Simulation summary

formula	space group	system	experiment	functional	remark	result
copper cadmium indium sulfide CuCd2InS4	I-42m, no. 121	-	-	SevenNet-0 (machine-learned potential)	-	bulk modulus 53 GPa
HfZr3Cu2 intermetallic	P4mm, no. 99	-	-	HISS	-	computed band gap 0.00 eV
VRuPt2	P4/mmm	-	-	WC	-	net magnetic moment 0.06 μB/atom
germanium dioxide (GeO2)	Ima2, no. 46	+2% [100] uniaxial strain, lateral dimensions fixed	-	r2SCAN	-	energy relative to the unstrained cell 2.722 meV/atom; uniaxial stress, positive in tension 2.292 GPa
scandium gallium aluminum nitride ScGa2Al2N5	R3m, no. 160	-	-	SevenNet-l3i5 (machine-learned potential)	-	volume 11.9 Å³/atom
Cu2ZrP2	P-3m1	-	-	PET-OMAD-S (machine-learned potential)	without LO-TO splitting	highest zone-center phonon frequency 355 cm-1
Bi2STeSe	P2/m, no. 10	-	-	r²SCAN+rVV10	-	formation energy -0.41 eV/atom
ZnO	F-43m	+1.12% shear strain between [001] and [110]	-	rigid-ion Morse (force field)	-	energy relative to the unstrained cell 0.315 meV/atom; shear stress 0.794 GPa
HfSi3C4	R3m, no. 160	-	-	HSE06	-	formation energy -0.13 eV/atom
magnesium bismuth arsenide Mg2Bi3As	C2, no. 5	-	-	PBEsol	without LO-TO splitting	highest zone-center phonon frequency 267 cm-1
Hf2PdIr intermetallic	Fm-3m, no. 225	-	-	PBEsol	without LO-TO splitting	highest zone-center phonon frequency 142 cm-1
Cs6OTe2	P-3m1, no. 164	-	-	HSE06	-	computed smallest direct gap 2.668 eV
In2Ga3P2As3	Imm2, no. 44	(001) plane strained biaxially by -1%	-	HSE06	-	lowest optical phonon at the zone centre (negative if imaginary) 52.34 cm⁻¹
manganese iron selenide MnFeSe2	P-4m2, no. 115	-	-	r²SCAN-L	doubtful: it includes the strain energy of another functional's geometry	formation energy -0.33 eV/atom
La2Co4SiGe3	Amm2, no. 38	-	-	SevenNet-l3i5 (machine-learned potential)	-	shear modulus (Hill average) 40.72 GPa; Young's modulus (Hill average) 108.9 GPa; highest zone-centre vibration of the computed cell 337.3 cm⁻¹; energy of mixing from LaCo2Ge2 and LaCo2Si2 in the I4/mmm structure -0.272 meV/atom; Poisson's ratio (Hill average) 0.337; longitudinal speed of sound in a polycrystal 4.726 km/s
cobalt chromium sulfide Co2CrS4	P-42m, no. 111	-	-	rVV10+SOC	-	net magnetic moment 0.26 μB/atom
silver zinc lead telluride Ag2ZnPbTe4	I-42m, no. 121	pressurized to 4 GPa	-	r2SCAN	-	density of states within about 0.2 eV of the Fermi level 0.237 states/eV per atom
Ca3AlGa2Si2NbO14	C2, no. 5	-	-	PBEsol	-	shear modulus (Hill average) 38.46 GPa; Young's modulus (Hill average) 103.0 GPa; highest zone-centre vibration of the computed cell 973.8 cm⁻¹; energy of mixing from Ca3Al3Si2NbO14 and Ca3Ga3Si2NbO14 in the P321 structure 0.397 meV/atom; Poisson's ratio (Hill average) 0.340; longitudinal speed of sound in a polycrystal 6.335 km/s
KBiSSe	R3m, no. 160	-	-	PBEsol	-	shear modulus (Hill average) 22.36 GPa; Young's modulus (Hill average) 56.22 GPa; elastic constant C11 74.19 GPa; elastic constant C12 21.10 GPa; elastic constant C13 24.74 GPa
ruthenium cobalt lead oxide RuCoPbO6	P312, no. 149	pressurized to 2 GPa	-	PBEsol	without LO-TO splitting	highest zone-center phonon frequency 663 cm-1
Ga2TeSe	P-6m2, no. 187	-	-	rVV10	without LO-TO splitting	highest zone-center phonon frequency 275 cm-1
CoPt3 intermetallic	R-3m, no. 166	-	-	PBEsol+DMFT	-	largest lasting moment of a d shell in the paramagnet 1.477 μB; largest instantaneous moment of a d shell 1.868 μB; mass enhancement of the quasiparticles 2.493
silver scandium oxide AgScO2	P63/mmc, no. 194	-	AgScO2 (R-3m): optical gap 3.8 eV (powder, diffuse reflectance)	SCAN	-	computed band gap 2.51 eV
Al2AsSb	P3m1, no. 156	pressurized to 1.5 GPa	-	LDA	-	computed band gap 0.30 eV
BaSrBi2O2Se3	Cm	-	-	PBEsol	-	formation energy -1.55 eV/atom
copper metavanadate (CuV2O6)	P-1, no. 2	[001] axis strained uniaxially by +1%	unstrained CuV2O6 (triclinic, P-1): ordered moment 0.72 μB (for Cu, 0 K, powder neutron diffraction with NMR extrapolation)	WC	-	largest spin moment on one atom 0.551 μB
Zn2SSe	P63mc, no. 186	-	-	PET-OMAD-S (machine-learned potential)	-	volume 20.8 Å³/atom
VMoSi4C6	P3m1, no. 156	-	-	r2SCAN	-	lowest optical phonon at the zone centre (negative if imaginary) 83.91 cm⁻¹
zircon-type ZrSiO4	-	-	volume 10.91 Å³/atom (diffraction)	PET-OMat-S+D3(BJ) (machine-learned potential)	-	volume 11.0 Å³/atom
Ti3Zn2Ga	P-3m1	-	-	r2SCAN	-	density 6.212 g/cm³; mean distance to the nearest neighbour 2.677 Å; lattice constant a 4.426 Å; lattice constant c 5.422 Å; mean distance from the Ti site to its first shell of neighbours 2.849 Å
CuGaW2O6	R3	-	-	MS-PBEl	-	formation energy -1.27 eV/atom
Sc6As2PS3	C2/m, no. 12	-	-	PET-MAD-S 1.6 (machine-learned potential)	-	formation energy -1.91 eV/atom